Calculated properties

DFT-LDA gives a two-dimensional structure of NbSSe [P6_3mc, no. 186] (2 layers thick) a density of states within about 0.2 eV of the Fermi energy of 0.877 states/eV per atom.

GGA-PBE predicts that the (110) surface of TiGeSi [F222, no. 22] (6.4 Å thick) has a density of states within about 0.2 eV of the Fermi energy of 0.485 states/eV per atom.

r²SCAN gives Ru3Co [C2/m, no. 12] a density of states within about 0.2 eV of the Fermi energy of 1.017 states/eV per atom.

r²SCAN gives the (110) surface of TiTaSi4 [F222, no. 22] (4.1 Å thick) (remark: doubtful) a density of states within about 0.2 eV of the Fermi energy of 0.626 states/eV per atom.

When Fe3Ge (Pm-3m) is measured, the ordered moment is 2.2 μB (for Fe, magnetization and Mossbauer spectroscopy). GGA-PBE predicts that L12 Fe3Ge has a density of states within about 0.2 eV of the Fermi energy of 0.706 states/eV per atom, a spin polarisation near the Fermi level of -63.06 % and a maximum site-projected spin moment of 2.140 μB.

DFT-LDA predicts that the (110) surface of Ti2CuAl [Pmmm, no. 47] (9.2 Å thick) has a density of states within about 0.2 eV of the Fermi energy of 1.143 states/eV per atom.

vdW-DF2 gives a (111) slab of Mo (~8 Å thick, outermost Mo replaced by W) a density of states within about 0.2 eV of the Fermi energy of 0.685 states/eV per atom.

DFT-LDA gives the (110) surface of Ni3Ga2Sb2 [C2/m, no. 12] (10.9 Å thick) a density of states within about 0.2 eV of the Fermi energy of 0.485 states/eV per atom.

DFT-LDA predicts that the (11-20) surface of PdCoO2 delafossite (4.2 Å thick) has a density of states within about 0.2 eV of the Fermi energy of 0.926 states/eV per atom.

rVV10 predicts that a (001) slab of PbS (~12 Å thick, outermost Pb replaced by Hg) has a density of states within about 0.2 eV of the Fermi energy of 0.465 states/eV per atom.

WC gives the (010) surface of GaAlSb2 [Cm, no. 8] (5.6 Å thick) a density of states within about 0.2 eV of the Fermi energy of 0.360 states/eV per atom.

GGA-PBEsol gives Zr2Ag [I4/mmm, no. 139] a density of states within about 0.2 eV of the Fermi energy of 0.626 states/eV per atom and a mean Fermi speed of 4.164 10⁵ m/s.

GGA-PBEsol predicts that B2 PdIn has a density of states within about 0.2 eV of the Fermi energy of 0.353 states/eV per atom and a mean Fermi speed of 10.31 10⁵ m/s.

WC predicts that the (110) surface of gamma-CuTi-type TiAg (6.1 Å thick) has a density of states within about 0.2 eV of the Fermi energy of 1.250 states/eV per atom.

DFT-LDA predicts that the (010) surface of Mo2AsP [Pmc2_1, no. 26] (6.4 Å thick) has a density of states within about 0.2 eV of the Fermi energy of 0.702 states/eV per atom.

GGA-PBE predicts that the (11-20) surface of trigonal Ti2C [R-3m, no. 166] (7.6 Å thick) has a density of states within about 0.2 eV of the Fermi energy of 1.030 states/eV per atom.

GGA-PBEsol gives the (010) surface of Co4SiGe3 [Cm] (7.3 Å film) a density of states within about 0.2 eV of the Fermi energy of 0.851 states/eV per atom.

GGA-PBE gives the (010) surface of ScGe [Cmcm] (10.0 Å film) a density of states within about 0.2 eV of the Fermi energy of 0.550 states/eV per atom.

GGA-PBE predicts that the (100) surface of TiAl2 [Cmmm] (3.9 Å film) has a density of states within about 0.2 eV of the Fermi energy of 0.808 states/eV per atom.

rVV10 gives a two-dimensional structure of MgSiTe3 [R3m, no. 160] (3 layers thick) a density of states within about 0.2 eV of the Fermi energy of 0.482 states/eV per atom.

GGA-PBE predicts that CuCrF4 [Cmmm, no. 65] has a density of states within about 0.2 eV of the Fermi energy of 0.378 states/eV per atom, a spin polarisation near the Fermi level of 99.01 % and a maximum site-projected spin moment of 2.548 μB.

r²SCAN gives the (001) surface of MnAu2 [I4/mmm] (4.3 Å film) a density of states within about 0.2 eV of the Fermi energy of 0.277 states/eV per atom, a spin polarisation near the Fermi level of 8.31 % and a maximum site-projected spin moment of 4.295 μB.

r2SCAN+rVV10 predicts that TiRuO4 [Cmmm, no. 65] has a density of states within about 0.2 eV of the Fermi energy of 0.389 states/eV per atom, a spin polarisation near the Fermi level of -89.58 % and a maximum site-projected spin moment of 1.140 μB.

DFT-LDA gives the (110) surface of B2 MgY (16.1 Å thick) a density of states within about 0.2 eV of the Fermi energy of 1.230 states/eV per atom.

GGA-PBEsol gives K [Im-3m] a density of states within about 0.2 eV of the Fermi energy of 0.724 states/eV per atom and a mean Fermi speed of 8.386 10⁵ m/s.

GGA-PBEsol predicts that the (010) surface of MoFeAl6 [C2/m, no. 12] (9.1 Å thick) (remark: doubtful) has a density of states within about 0.2 eV of the Fermi energy of 0.646 states/eV per atom.

GGA-PBEsol gives the (11-20) surface of TiMoN2 [P-6m2] (7.1 Å film) a density of states within about 0.2 eV of the Fermi energy of 0.655 states/eV per atom.

r2SCAN+rVV10 gives a two-dimensional structure of TaWS2Se2 [Pm, no. 6] (1-layer-thick film) a density of states within about 0.2 eV of the Fermi energy of 0.451 states/eV per atom.

DFT-LDA gives the (110) surface of CrS2 [I-42d, no. 122] (7.2 Å thick) (remark: doubtful: the cells may differ in a second way, such as a distortion that only some of them made, so their differences needn't come from the stated change) a density of states within about 0.2 eV of the Fermi energy of 0.690 states/eV per atom, a spin polarisation near the Fermi level of 23.16 % and a maximum site-projected spin moment of 1.581 μB.

GGA-PBEsol predicts that the (110) surface of B2 MgSc (12.6 Å thick) has a density of states within about 0.2 eV of the Fermi energy of 1.373 states/eV per atom.

GGA-PBEsol predicts that the (100) surface of HfZrN [Cmmm, no. 65] (11.2 Å thick) has a density of states within about 0.2 eV of the Fermi energy of 0.701 states/eV per atom.

GGA-PBE predicts that the (010) surface of HFeSe2 [Pnnm, no. 58] (8.9 Å thick) has a density of states within about 0.2 eV of the Fermi energy of 0.755 states/eV per atom, a spin polarisation near the Fermi level of -44.14 % and a maximum site-projected spin moment of 2.315 μB.